Calculated properties

formula; space group; system; theory; remark; result; measured
LaPO₄; P2₁/c; -; rev-vdW-DF2; -; "rigidity modulus μ of the isotropic aggregate 52.6 GPa; E_iso 137 GPa; aggregate Poisson's ratio 0.299; elastic tensor component C11 244 GPa; elastic tensor component C12 70.0 GPa; elastic tensor component C13 67.3 GPa"; shear modulus 52 GPa (monazite), Young's modulus 133 GPa (monazite), Poisson's ratio 0.28 (monazite)
K₄GeP₄S₁₂; C2/c; -; GGA-PBE; -; "unit-cell parameter a 12.724 angstrom; b lattice parameter 8.159 angstrom; lattice constant c 23.764 angstrom; beta 101.35 °"; -
GaCr₂C; P6₃/mmc; -; revPBE+D3; -; "unit-cell parameter a 2.829 angstrom; lattice constant c 12.395 angstrom"; a = 2.88, c = 12.61 Å
CrSc₃O₆; R3̄; -; vdW-DF2; -; magnetization M 0.30 μB/atom; -
B1 LaSe; -; -; rVV10; -; ΔHf -1.97 eV per atom; formation enthalpy -398.5 kJ/mol (298 K)
chalcopyrite FeCuS₂; -; -; r2SCAN+D3; D3 may have made this false; ΔHf -0.55 eV per atom; formation enthalpy -186 kJ/mol (chalcopyrite, 298 K)
orthorhombic CrSmO₃; -; -; PBE+U; -; cell volume per atom 11.6 Å³/atom; CrSmO3 (Pm-3m): volume 11.50 Å³/atom (diffraction)
Al₂MnO₄ spinel; -; -; r2SCAN meta-GGA; -; B0 201 GPa; bulk modulus 200 GPa (single crystal, Brillouin scattering)
danburite (CaSi₂B₂O₈); -; -; HSE06+D3; -; calculated Eg^dir 7.78 eV; -
pyrite-type MnTe₂; -; -; vdW-DF3-opt2; -; spin moment at the Mn site 2.76 μB; ordered moment 4.28 μB (for Mn, 4 K, neutron diffraction)
LaPt; Cmcm; -; PBE+D3; -; ΔHf -1.10 eV per atom; formation enthalpy -199 kJ/mol (298 K, high temperature calorimetry)
cubic BaZrO3; Pm-3m; -; HSEsol; -; ΔHf -3.52 eV per atom; formation enthalpy -423.2 kcal/mol (298 K)
tetragonal BiOCl; P4/nmm; -; HSE06+D3; -; calculated Eg^dir 4.19 eV; smallest direct gap 3.5 eV (298 K, optical absorption)
monoclinic WO₂; -; -; revPBE; -; "unit-cell parameter a 5.640 angstrom; b lattice parameter 4.959 angstrom; lattice constant c 5.732 angstrom; beta 120.84 °"; a = 4.86, c = 2.77 Å (distorted rutile, rutile-type subcell of distorted structure, on the paper's own axes)
InBiBa₂S₅; Cmc2₁; -; PBE+D3; -; ΔHf -1.35 eV per atom; -
wulfenite (MoPbO₄); -; -; DFT-LDA; the highest polar mode's; transverse optical phonon frequency at the Γ point 769 cm⁻¹; -
EuIG (Fe₅Eu₃O₁₂); -; -; HSEsol; -; ΔHf -2.35 eV per atom; -
A15 AuNb₃; -; -; RPBE; -; "longitudinal wave velocity vl 4.83 km s⁻¹; transverse sound velocity 2.34 km s⁻¹; TD 290 K"; Debye temperature 280 K (A15, calorimetric)
Ho₂Ba₃P₄S₁₆; Pbcn; -; B3LYP; 4f levels left out; calculated Eg 3.85 eV; -
wolframite-type MoMgO₄; -; -; GGA-PBEsol; -; calculated Eg 2.55 eV; MoMgO4 (C2/m): optical gap 4.97 eV (the energy at which the edge's Urbach tails converge, from 100 to 500 K, by optical absorption, on a single crystal)
ThBa₃Se₇; Imm2; lattice parameters and atomic positions from r2SCAN+rVV10; r2SCANh; -; calculated Eg^dir 1.77 eV; -
matlockite-type BaClF; P4/nmm; -; rVV10; -; calculated Eg^dir 5.22 eV; -
β-Pt₃Nb; -; -; GGA-PBEsol; -; ΔHf -0.69 eV per atom; -
kyawthuite (BiSbO4); C2/c; -; vdW-DF2; -; ΔHf -1.45 eV per atom; -
AgLaSb₂; P4/nmm; -; vdW-DF2; -; cell volume per atom 30.0 Å³/atom; -
K₂CeP₂O₈; I4₁/amd; -; SCAN; -; ΔHf -2.83 eV per atom; -
ZrCl₃; P6₃/mcm; -; rev-vdW-DF2; -; "unit-cell parameter a 6.357 angstrom; lattice constant c 6.031 angstrom"; a = 6.384, c = 6.134 Å (powder, Guinier X-ray diffraction)
mullite-type Fe₄Bi₂O₉; -; -; optB86b-vdW; -; "spin moment at the Fe site 3.46 μB; spin moment at the O site 0.34 μB"; ordered moment 3.52 μB (single crystal, for Fe, 15 K, single-crystal neutron diffraction)
Pb2Nb2O3(SeO3)4; C2/c; on the r2SCAN structure; LC-ωPBE; -; calculated Eg 8.94 eV; Pb2Nb2O3(SeO3)4 (monoclinic): band gap 3.15 eV
A15 IrCr₃; -; -; PBE+D3; -; unit-cell parameter a 4.621 angstrom; a = 4.678 Å (A15)
MgCr2O4; Cmcm; -; vdW-DF3-opt2; -; "unit-cell parameter a 2.801 angstrom; b lattice parameter 9.547 angstrom; lattice constant c 9.704 angstrom"; a = 2.851, b = 9.489, c = 9.679 Å (powder, X-ray diffraction, on the paper's own axes)
α-Cd3P2; P42/nmc; on the r2SCAN structure; G0W0 from r2SCAN, plus r2SCAN's shift by spin-orbit coupling; -; calculated Eg^dir 0.44 eV; band gap 0.55 eV (bulk)